Calculated properties

| compound | symmetry | case | theory | remark | result | measured |
|---|---|---|---|---|---|---|
| Ge2N2O | Cmc21 | -1.6% biaxial strain in the (001) plane | DFT-PBEsol | - | lattice constant a 9.190 Å; lattice constant b 5.691 Å; lattice constant c 5.141 Å; density 4.676 g/cm³; strain normal to the (001) plane 0.273 % | Ge2N2O (Cmc21): a = 9.312, b = 5.755, c = 5.105 Å (time-of-flight neutron diffraction, on the paper's own axes) |
| Ti$_{2}$Cl$_{3}$I$_{3}$ | Pm | +2.25% [010] uniaxial strain | PBE+D3(BJ) | - | lattice constant a 6.345 Å; lattice constant b 6.066 Å; lattice constant c 6.935 Å; density 4.050 g/cm³; mean distance to the nearest neighbour 2.543 Å; shortest distance from I to its first shell of neighbours 2.740 Å | - |
| Cu$_{2}$PdSn intermetallic | P2$_{1}$/m | biaxially strained by +0.5% in the (001) plane | DFT-r2SCAN | - | lattice constant a 4.823 Å; lattice constant b 4.473 Å; lattice constant c 5.502 Å; density 9.857 g/cm³; mean distance to the nearest neighbour 2.621 Å; shortest distance from Pd to its first shell of neighbours 2.714 Å | - |
| Lu2Si2O7 | C2/m | -1% biaxial strain in the (010) plane | DFT-PBEsol | - | lattice constant a 6.678 Å; lattice constant b 8.933 Å; lattice constant c 4.693 Å; density 6.284 g/cm³; mean distance to the nearest neighbour 1.735 Å; shortest distance from Si to its first shell of neighbours 1.627 Å | Lu2Si2O7 (C2/m): a = 6.762, b = 8.835, c = 4.711 Å (293 K, X-ray diffraction, on the paper's own axes); unstrained Lu2Si2O7 (thortveitite type, monoclinic, C2/m): density 6.23 g/cm³ |
| Cu4In3GaO8 | P2/m | - | DFT-PBEsol | - | lattice constant a 5.594 Å; lattice constant b 3.222 Å; lattice constant c 11.52 Å; density 6.366 g/cm³; mean distance to the nearest neighbour 1.903 Å; β of the conventional cell 90.30 ° | - |
| γ-HMnO$_{2}$ | P2$_{1}$/c | - | DFT-r2SCAN | - | lattice constant a 5.276 Å; lattice constant b 5.253 Å; lattice constant c 5.317 Å; density 4.347 g/cm³; mean distance to the nearest neighbour 1.372 Å; β of the conventional cell 114.2 ° | a = 5.3, b = 5.278, c = 5.307 Å (on the paper's own axes), density 4.3 g/cm³ (manganite (γ)) |
| zirconium molybdenum chromium nitride (Zr$_{3}$Mo$_{4}$CrN$_{8}$) | P3m1 | +0.8% [0001] uniaxial strain | DFT-PBEsol | doubtful | lattice constant a 2.903 Å; lattice constant c 22.83 Å; density 8.188 g/cm³; mean distance to the nearest neighbour 2.171 Å; shortest distance from Mo to its first shell of neighbours 2.156 Å; longest distance from Mo to its first shell of neighbours 2.200 Å | - |
| TaNbW$_{2}$ intermetallic | P2/m | -1% [100] uniaxial strain | DFT-PBEsol | - | lattice constant a 2.751 Å; lattice constant b 4.547 Å; lattice constant c 5.324 Å; density 16.23 g/cm³; mean distance to the nearest neighbour 2.751 Å; shortest distance from Ta to its first shell of neighbours 2.751 Å | - |
| LiCrS2 | C2/m | +1.6% biaxial strain in the (001) plane | DFT-PBEsol | - | lattice constant a 5.913 Å; lattice constant b 3.497 Å; lattice constant c 5.901 Å; density 3.349 g/cm³; mean distance to the nearest neighbour 2.432 Å; shortest distance from S to its first shell of neighbours 2.391 Å | unstrained LiCrS2 (ordered NiAs type, P-3m1): density 3.26 g/cm³ (X-ray density, X-ray diffraction) |
| strontium calcium ruthenium oxide (SrCaRu$_{2}$O$_{6}$) | Imm2 | -0.75% [100] uniaxial strain | DFT-r2SCAN | - | lattice constant a 5.456 Å; lattice constant b 7.746 Å; lattice constant c 5.594 Å; density 5.983 g/cm³; mean distance to the nearest neighbour 2.064 Å; shortest distance from Ru to its first shell of neighbours 1.977 Å | - |
| lead titanium tin oxide (PbTi$_{2}$SnO$_{6}$) | P4/mmm | - | DFT-PBEsol | - | lattice constant a 5.532 Å; lattice constant c 3.911 Å; density 7.182 g/cm³; mean distance to the nearest neighbour 2.117 Å | - |
| niobium molybdenum platinum silicide (NbMoPt$_{4}$Si$_{6}$) | Pm | - | DFT-PBEsol | - | lattice constant a 5.469 Å; lattice constant b 3.530 Å; lattice constant c 9.193 Å; density 10.64 g/cm³; mean distance to the nearest neighbour 2.443 Å; β of the conventional cell 90.14 ° | - |
| rhombohedral Sb | R-3m | at 3 GPa | DFT-PBEsol | - | lattice constant a 4.273 Å; lattice constant c 10.70 Å; density 7.170 g/cm³; mean distance to the nearest neighbour 2.912 Å; shortest distance from Sb to its first shell of neighbours 2.912 Å; longest distance from Sb to its first shell of neighbours 2.912 Å | Sb (arsenic structure, R-3m) at ambient pressure: a = 4.31, c = 11.279 Å (299 K, X-ray diffraction); Sb (grey, R-3m) at ambient pressure: density 6.69 g/cm³ |
| Ag3Sb | Pmm2 | +1% biaxial strain in the (001) plane | DFT-r2SCAN | - | lattice constant a 3.268 Å; lattice constant b 4.754 Å; lattice constant c 5.107 Å; density 9.321 g/cm³; mean distance to the nearest neighbour 2.927 Å; shortest distance from Sb to its first shell of neighbours 2.962 Å | Ag3Sb (Pmm2): a = 2.979, b = 4.813, c = 5.215 Å (diffraction, on the paper's own axes); unstrained Ag3Sb (dyscrasite, Pmm2): density 9.76 g/cm³ (calculated from X-ray cell) |
| R-phase bismuth ferrite | - | - | DFT-PBE | - | lattice constant a 5.619 Å; lattice constant c 14.01 Å; density 8.134 g/cm³; mean distance to the nearest neighbour 2.026 Å; shortest distance from O to its first shell of neighbours 1.955 Å; longest distance from O to its first shell of neighbours 2.489 Å | a = 5.56, c = 13.75 Å (rhombohedral perovskite, 298 K, X-ray diffraction), density 8.38 g/cm³ (bulk) |
| covellite copper(II) sulfide | - | at 2.5 GPa | DFT-PBEsol | - | lattice constant a 3.715 Å; lattice constant c 16.03 Å; density 4.972 g/cm³; mean distance to the nearest neighbour 2.160 Å; mean distance from the S site to its first shell of neighbours 2.206 Å | CuS (covellite, P63/mmc) at ambient pressure: density 4.682 g/cm³ (298 K, X-ray density); CuS (hexagonal covellite, P63/mmc) at ambient pressure: a = 3.794, c = 16.341 Å (powder, XRD) |
| HfZrSiGeO$_{8}$ | I$\bar{4}$m2 | +1.5% [110] uniaxial strain | DFT-PBE | - | lattice constant a 6.724 Å; lattice constant c 6.149 Å; density 5.955 g/cm³; mean distance to the nearest neighbour 1.777 Å; shortest distance from O to its first shell of neighbours 1.650 Å; longest distance from O to its first shell of neighbours 1.755 Å | - |
| Mg6AlSn | P-6m2 | +2.25% biaxial strain in the (11-20) plane | DFT-PBE | - | lattice constant a 6.348 Å; lattice constant c 5.272 Å; density 2.684 g/cm³; mean distance to the nearest neighbour 3.067 Å; shortest distance from Mg to its first shell of neighbours 3.042 Å; longest distance from Mg to its first shell of neighbours 3.241 Å | - |
| carbon (C) | Fd$\bar{3}$m | - | DFT-PBE | - | lattice constant a 3.568 Å; density 3.513 g/cm³; mean distance to the nearest neighbour 1.545 Å; shortest distance from C to another atom 1.545 Å | a = 3.567 Å (diamond, 300 K), density 3.5 g/cm³ (diamond, CVD) |
| tungsten titanium oxide (WTi$_{3}$O$_{8}$) | C2/m | - | DFT-r2SCAN | - | lattice constant a 9.326 Å; lattice constant b 5.941 Å; lattice constant c 4.656 Å; density 5.864 g/cm³; mean distance to the nearest neighbour 1.969 Å; β of the conventional cell 90.85 ° | - |
| palmierite-type Ba$_{3}$P$_{2}$O$_{8}$ | - | - | DFT-PBEsol | - | lattice constant a 5.596 Å; lattice constant c 21.01 Å; density 5.263 g/cm³; mean distance to the nearest neighbour 1.812 Å | a = 5.589, c = 20.961 Å (diffraction), density 5.25 g/cm³ |
| hydrogen bromide (HBr) | I4mm | - | r²SCAN+D3(BJ) | doubtful | lattice constant a 4.127 Å | - |
| tungsten titanium silicide (WTi$_{3}$Si$_{4}$) | Pm | - | DFT-PBEsol | - | lattice constant a 4.923 Å; lattice constant b 3.656 Å; lattice constant c 6.340 Å; density 6.399 g/cm³; mean distance to the nearest neighbour 2.457 Å; β of the conventional cell 90.59 ° | - |
| BaNCTeCl | P21/m | -1.2% biaxial strain in the (100) plane | DFT-PBE | - | lattice constant a 6.097 Å; lattice constant b 4.601 Å; lattice constant c 10.13 Å; density 3.867 g/cm³; mean distance to the nearest neighbour 2.078 Å; shortest distance from C to its first shell of neighbours 1.183 Å | - |
| cobalt aluminum carbide (Co$_{3}$Al$_{2}$C) | P4$_{3}$32 | - | DFT-PBE | - | lattice constant a 6.289 Å | - |
| hafnium zirconium oxide (HfZr$_{3}$O$_{8}$) | P4/mmm | at 5 GPa | DFT-PBEsol | - | lattice constant a 3.552 Å; lattice constant c 10.05 Å; density 7.596 g/cm³; mean distance to the nearest neighbour 2.173 Å | - |
| GeSiN$_{2}$O | P2$_{1}$ | biaxially strained by +1.2% in the (001) plane | DFT-PBEsol | - | lattice constant a 5.436 Å; lattice constant b 5.049 Å; lattice constant c 5.365 Å; density 3.664 g/cm³; mean distance to the nearest neighbour 1.703 Å; shortest distance from Ge to its first shell of neighbours 1.770 Å | - |
| Mg3Zn2CdTe6 | P31m | - | DFT-PBEsol | - | lattice constant a 7.726 Å; lattice constant c 7.347 Å; density 4.730 g/cm³; mean distance to the nearest neighbour 2.697 Å | - |
| WC-type NbN | P-6m2 | - | DFT-PBEsol | - | lattice constant a 2.929 Å; lattice constant c 2.851 Å; density 8.380 g/cm³; mean distance to the nearest neighbour 2.212 Å; shortest distance from Nb to its first shell of neighbours 2.212 Å; longest distance from Nb to its first shell of neighbours 2.212 Å | a = 2.95 Å (WC type, Nb-rich limit of homogeneity range); NbN (cubic, Fm-3m): density 8360 kg/m³ |
| tungsten titanium oxide (WTiO$_{4}$) | Cmmm | +2.4% [001] uniaxial strain | DFT-PBE | - | lattice constant a 6.641 Å; lattice constant b 6.870 Å; lattice constant c 2.944 Å; density 7.312 g/cm³; mean distance to the nearest neighbour 1.992 Å; shortest distance from O to its first shell of neighbours 1.972 Å | - |
| GeHf$_{5}$N$_{8}$ | I$\bar{4}$ | biaxially strained by -1.5% in the (001) plane | DFT-PBE | - | lattice constant a 7.455 Å; lattice constant c 7.468 Å; density 8.618 g/cm³; mean distance to the nearest neighbour 1.986 Å; shortest distance from Hf to its first shell of neighbours 2.032 Å; longest distance from Hf to its first shell of neighbours 2.095 Å | - |
| aluminum niobate (AlNbO$_{4}$) | Cmmm | - | DFT-PBE | - | lattice constant a 6.432 Å; lattice constant b 6.585 Å; lattice constant c 2.995 Å; density 4.814 g/cm³; mean distance to the nearest neighbour 1.959 Å; shortest distance from Nb to its first shell of neighbours 1.981 Å | - |